PBEsol gives zincblende cadmium monosulfide (at 8 GPa) (remark: without LO-TO splitting) a highest optical phonon frequency at Γ of 279 cm-1. Measurements on CdS (F-43m) find a highest zone-centre phonon of 246 cm⁻¹ (film, 4.1 nm, 100 K, in situ resonant Raman).

GFN1-xTB (tight binding) gives dhcp palladium (+3% biaxial strain in the (0001) plane) a cell volume per atom of 16 A^3/atom. Experimentally, unstrained Pd (Fm-3m) has a volume of 14.71 Å³/atom (diffraction).

PET-OMat-S (machine-learned potential) gives GeSiO$_{4}$ [Cmmm] (-0.75% biaxial strain in the (001) plane) a lowest Γ-point phonon frequency excluding acoustic modes (imaginary reported as negative) of 155.0 cm-1.

PBE0@PBE predicts that PbGe$_{2}$SiS$_{5}$ [Cm] (on the lattice of PbGe2SiSe5) has a calculated VBM–CBM gap of 2.4 eV.

LDA predicts that Ca$_{2}$Cs$_{2}$Cl$_{5}$Br [Cmmm] (remark: doubtful) has a harmonic mean of the directional hole effective masses of 1.652 m_e.

LDA predicts that In$_{3}$PAsSb [P3m1] (remark: without LO-TO splitting) has a highest optical phonon frequency at Γ of 298 cm-1.

PBE predicts that HfTi$_{2}$CN$_{2}$ [P$\bar{3}$m1] (remark: without LO-TO splitting) has a highest optical phonon frequency at Γ of 605 cm-1.

r2SCANh gives HgZnSe2 [P3m1] a calculated minimum direct band gap of 0.834 eV.